Simulation summary

When Na2MgZrSe4 in P2/m (+0.5% biaxial strain in the (010) plane) is calculated with DFT (PBEsol), the V/N is 22.8 Å3/atom. When Ir2Rh2Cu in Cm is calculated with hybrid DFT (HSE06), the V/N is 13.4 Å3/atom. Measurements on SiC (R3m) find a volume of 10.35 Å³/atom (diffraction). When SiC in P3m1 is calculated with GFN1-xTB (tight binding), the V/N is 11.3 Å3/atom. We ran hybrid DFT (HSE06) on Ag2ScGaSe4 in I-4 and found that its V/N is 26.5 Å3/atom.